hybrid DFT (HSE06) run on monoclinic Y2HfTiN2O4 [C2, monoclinic] finished: electron band mass = 0.78 m₀
N12 run on rhombohedral NaScBi2O6 [R3, rhombohedral], +1.5% (0001) biaxial strain finished: calculated direct band gap = 0.802 eV
PBEsol+DMFT run on tetragonal VSb2 [I4/mcm, tetragonal], -3% (110) biaxial strain finished: maximum dynamically screened moment of a d shell in the paramagnetic state = 0.376 μB, maximum equal-time d-shell moment = 1.900 μB, m*/m_band = 1.318
DFT (LDA) run on orthorhombic CuPbSeTe [Pmn21, orthorhombic] finished: near-Fermi-level density of states (DOS, window half-width ≈ 0.2 eV) = 0.492 states/eV per atom
DFT (r2SCAN) run on rhombohedral Zr2VAl3 [R-3m, rhombohedral], uniaxial strain ∥ [0001]: -1.2% (remark: without LO-TO splitting) finished: top zone-centre optical mode = 462 cm^-1
DFT (r2SCAN) run on InBr [Fm-3m] finished: mean clamped-ion dielectric constant = 5.861, directionally averaged long-wavelength refractive index = 2.421, optical anisotropy Δn (n_e − n_o) = 0.000 [experiment: InBr (Cmcm): electronic permittivity 6.5]
DFT (r2SCAN) run on cubic Ra2LaFeO6 [Fm-3m, cubic] (remark: not the ground state) finished: minimum optical phonon frequency ω_min at the Γ point (imaginary modes negative) = 88.01 cm^-1
CHGNet 0.3.0 (machine-learned potential) run on orthorhombic SnSi3 [Imm2, orthorhombic], +1.6% strain along the [001] axis, no transverse cell relaxation (remark: without LO-TO splitting) finished: top zone-centre optical mode = 345 cm^-1
DFT-PBEsol run on monoclinic BaSr5Se2Te4 [C2/m, monoclinic] finished: volume per atom = 34.8 Å³/atom
SevenNet-l3i5 (machine-learned potential) run on Sr3MgO [Pm-3m] (remark: without LO-TO splitting) finished: top zone-centre optical mode = 168 cm^-1
hybrid DFT (HSE06) run on trigonal CaInVF6 [P312, trigonal], uniaxial strain ∥ [0001]: -1.5% finished: calculated band gap = 3.42 eV
MACE-MPA-0 (machine-learned potential) run on orthorhombic RbKAuAs [Amm2, orthorhombic] finished: formation energy per atom = -0.49 eV atom⁻¹
DFT (LDA) run on tetragonal Ag2WS4 [I-42m, tetragonal], uniaxial strain ∥ [100]: +3% finished: calculated band gap = 1.13 eV
DFT (r2SCAN) run on orthorhombic Zr2Ta2CoIrSi4 [C222, orthorhombic] finished: calculated band gap = 0.00 eV
optB86b-vdW run on cubic BaPt4Cd [F-43m, cubic] finished: formation energy per atom = -0.50 eV atom⁻¹
DFT-PBEsol run on trigonal Be3Cu5S6Se2 [P3m1, trigonal] finished: C33 = 170.8 GPa, C44 = 27.73 GPa, Poisson's ratio ν_H in the Hill approximation = 0.351, polycrystalline longitudinal elastic wave velocity v_l = 5.474 km/s, polycrystalline transverse sound velocity = 2.623 km/s, Debye temperature Θ_D from the average sound velocity = 345.4 K
r2SCAN+SOC run on YScHf2Ag2 [P-1] finished: near-Fermi-level density of states (DOS, window half-width ≈ 0.4 eV) = 0.802 states/eV per atom
DFT-PBEsol run on tetragonal CdZnSi2P4 [I-4, tetragonal] finished: hole effective mass (harmonic mean over directions) = 0.334 m₀, arithmetic mean of the Voigt and Reuss shear moduli = 46.96 GPa, Young's modulus E in the Hill approximation = 119.4 GPa, C11 = 131.8 GPa, C12 = 62.59 GPa
hybrid DFT (HSE06) run on tetragonal AgAuSn4 [P4/mmm, tetragonal] finished: calculated band gap = 0.00 eV
M05 run on MgCd2S3 [P-3m1] finished: calculated band gap = 2.91 eV
HSE12s+SOC run on triclinic W8NbMo [P-1, triclinic], -4.5% (001) biaxial strain finished: near-Fermi-level density of states (DOS, window half-width ≈ 0.2 eV) = 0.341 states/eV per atom, strain-induced change in total energy = 123.2 meV/atom, mean in-plane normal stress in the tension-positive convention = -28.36 GPa
hybrid DFT (HSE06) run on SrZnInAl2 [Imm2], on the lattice of SrZnInGa2 finished: near-Fermi-level density of states (DOS, window half-width ≈ 0.2 eV) = 0.209 states/eV per atom
BEEF-vdW run on hexagonal TaN [P63/mmc, hexagonal] finished: volume per atom = 10.8 Å³/atom [experiment: volume 9.89 Å³/atom (diffraction)]
N12 run on rhombohedral Ti3Mo3AgCu [R3, rhombohedral] finished: near-Fermi-level density of states (DOS, window half-width ≈ 0.2 eV) = 1.099 states/eV per atom